According to PBEsol+D3(BJ), CH4P2O (space group P-421m) (at 3 GPa) has a calculated band gap of 1.56 eV.
According to HSE06, CO$_{2}$ (space group C222$_{1}$) has a calculated band gap of 9.20 eV.
According to sX-LDA, C$_{5}$H$_{7}$Br$_{2}$N$_{5}$ (space group Pnma) (in the unit cell of C$_{5}$H$_{7}$Cl$_{2}$N$_{5}$) has a calculated band gap of 3.30 eV.
At the r2SCAN level, HfZrLiCuSn$_{4}$ (space group Pmm2) shows a calculated band gap of 0.00 eV.
According to HSEsol, Sn$_{3}$S$_{2}$Se$_{4}$ (space group P3m1) has a calculated band gap of 1.28 eV.
According to HSE06, Cu2SnZnO4 (space group P2/m) (at 16 GPa) has a calculated band gap of 2.08 eV.
According to HSE06@PBE, KLiSn$_{4}$Cl$_{10}$ (space group I422) (pressure: 3 GPa) has a calculated band gap of 3.62 eV.
According to HSE06, AgCd2AlTe4 (space group I-42m) has a calculated band gap of 1.76 eV.
According to evGW@r2SCAN, Rb$_{2}$LaSbTe$_{3}$S (space group Pm) has a calculated band gap of 2.56 eV.
According to r2SCAN, ScRuCuSn (space group F$\bar{4}$3m) (in the unit cell of ScCoCuSn) has a calculated band gap of 0.00 eV.
At the LDA level, Sb$_{3}$Te$_{4}$ (space group R$\bar{3}$m) (pressure: 4.5 GPa) shows a calculated band gap of 0.00 eV.
According to r2SCAN, t-LaVO$_{4}$ (uniaxially strained by +1% along [100]) has a calculated band gap of 3.42 eV. When unstrained LaVO4 (monoclinic monazite, P21/c) is measured, the band gap is 3.4 eV (powder, 300 K, diffuse reflectance).
At the r2SCANh level, GeSi$_{2}$ (space group P$\bar{3}$m1) shows a calculated band gap of 0.83 eV.
According to HSE06, CdTiN$_{2}$ (space group I$\bar{4}$2d) has a calculated band gap of 2.81 eV.
At the GW (G₀W₀@r2SCAN) level, Sr$_{2}$Hf$_{2}$ZrO$_{8}$ (space group C2/m) shows a calculated band gap of 6.23 eV.
According to HSE06, BaAgAl$_{2}$ (space group R$\bar{3}$m) has a calculated band gap of 0.00 eV.